DFT results

Crystal; Space group; System; Functional; Ionisation energy by G0W0 [eV]; Electron affinity by G0W0 [eV]; lab value
rutile SnO2; P42/mnm; (110) surface; G0W0 from r2SCAN, with the vacuum from r2SCAN; 9.59; 6.28; "SnO2 (P42/mnm): electron affinity = 4.5 eV; SnO2 (rutile, P42/mnm): ionisation energy = 8.5 eV"